Within r2SCAN meta-GGA, Cu2ZnSnS4 (space group I-42m) (temperature: 300) is found to have a lattice thermal conductivity along [001] at 300 K obtained by solving the BTE with r2SCAN force constants of 9.48 W/m·K. When Cu2ZnSnS4 (I-42m) is measured, the thermal conductivity is 3 W/(m K) (300 K, measured total conductivity of a poor electrical conductor).

Within r2SCAN+rVV10, Cu2MoTe4 (space group I-42m) (temperature: 300) is found to have a lattice thermal conductivity along [001] at 300 K obtained by solving the BTE with r2SCAN force constants of 1.32 W/m·K.

tetragonal cuprous sulfide (temperature: 300) was studied in r2SCAN meta-GGA, where its lattice thermal conductivity along [001] at 300 K obtained by solving the BTE with r2SCAN force constants equals 0.87 W/m·K. In experiments on Cu2S (phase not stated), the thermal conductivity is 0.00418 W/(cm K) (293.2 K, electrical conductivity 370 S/cm).

Within r2SCAN meta-GGA, InRe3N6 (space group P6322) (temperature: 300) is found to have a lattice thermal conductivity along [001] at 300 K obtained by solving the BTE with r2SCAN force constants of 6.48 W/m·K.

CsCdAs (space group P4/nmm) (temperature: 300) was studied in r2SCAN+rVV10, where its lattice thermal conductivity along [001] at 300 K obtained by solving the BTE with r2SCAN force constants equals 0.77 W/m·K.